Computed values

Q: What does DFT (PBEsol) give for NiRh₂Mg₃ [Cmmm, #65]?
A: The formation energy from the elements is -0.31 eV per atom.

Q: What does DFT (r2SCAN) give for rhombohedral barium titanium oxide (under uniaxial strain of +1.5% in the [112̄0] direction)?
A: The lattice parameter c is 6.986 Å, the mass density is 5.901 g/cm^3, the mean nearest-neighbour distance is 2.058 Å, the distance from oxygen to the closest atom in its first coordination shell is 1.848 Å, the maximum first-shell O–neighbour separation r_max is 2.235 Å and the average transverse strain is -0.357 %.
When unstrained BaTiO3 (R3m) is measured, a = 5.657, c = 6.957 Å (diffraction). When unstrained BaTiO3 (perovskite, P4mm) is measured, the density is 6 g/cm³ (approximate).

Q: What does hybrid DFT (HSE06) give for Li₃NaCl₄ [Imm2, #44] (remark: doubtful: the cell and its end members may not have kept one structure)?
A: The mixing enthalpy with respect to P63/mmc LiCl and P63/mmc NaCl is 21.55 meV per atom.

Task: estimate the r²SCAN-L result for montroydite (HgO) [Pnma].
Answer: computed direct band gap 1.762 eV

Task: estimate the SevenNet-0 (machine-learned potential) result for RuVW₄ [P4/mmm, #123].
Answer: formation energy from the elements -0.13 eV per atom

Task: estimate the vdW-DF3-opt2 result for B₂Al₂NP₃ [C2, #5].
Answer: formation energy from the elements -0.47 eV per atom

Q: What does TM give for Hf₃C₂ [P3̄m1, #164]?
A: The density of electronic states g(E) within roughly 0.2 eV on either side of the Fermi level is 0.498 states/eV per atom.

Task: estimate the Vashishta (force field) result for cubic indium(III) phosphide [F4̄3m, #216].
Answer: atomic volume 25.3 A^3/atom
When it is measured, the volume is 25.41 Å³/atom (diffraction).

Q: What does DFT (r2SCAN) give for ZnRu₂V [P4/mmm, #123]?
A: The density of electronic states g(E) within roughly 0.2 eV on either side of the Fermi level is 0.646 states/eV per atom and the ⟨vF⟩ is 3.689 10⁵ m/s.

Q: What does DFT (PBEsol) give for silver aluminum diselenide [R3̄m, #166]?
A: The frequency of the lowest Γ-point optical mode (negative values denote imaginary frequencies) is 50.34 1/cm, the average electronic part of the relative permittivity is 8.235 and the directionally averaged long-wavelength refractive index is 2.870.
When AgAlSe2 (chalcopyrite, I-42d) is measured, the refractive index is 2.47.

Task: estimate the SOGGA11 result for FeSi-type RuSi [P213] (-0.5% uniaxial strain along [110]).
Answer: atomic volume 13.5 A^3/atom

Task: estimate the MACE-MPA-0+D3(BJ) (machine-learned potential) result for ScSb3Se4Te2 [Cm].
Answer: polycrystalline shear modulus in the Voigt-Reuss-Hill approximation 14.78 GPa, Hill-averaged Young's modulus 36.94 GPa and Poisson's ratio (Hill) 0.250

Q: What does AK13 give for TiSi₄C₅ [P3m1, #156] (remark: doubtful)?
A: The hole eff. mass (directional harmonic avg.) is 0.698 m_e.

Q: What does hybrid DFT (HSE06) give for Ba2Bi2O2Te2S [C2/m]?
A: The maximum zone-centre phonon frequency ω_max of the modelled cell is 528.8 1/cm and the mixing enthalpy with respect to C2/m Ba₂Bi₂O₂S₃ and C2/m Ba₂Bi₂O₂Te₃ is -12.56 meV per atom.

Task: estimate the DFT (PBEsol) result for Mg₂Pb₂S₃Se [R3̄m, #166] (remark: doubtful: the gap is so narrow that the bands may be inverted).
Answer: average electron effective mass 0.32 m_e

Task: estimate the r²SCAN+SOC result for MnP-type tungsten monophosphide (under uniaxial strain of +1% in the [100] direction).
Answer: density of electronic states g(E) within roughly 0.2 eV on either side of the Fermi level 0.380 states/eV per atom, E_strain 1.061 meV per atom and uniaxial stress (+ tensile, − compressive) 2.310 GPa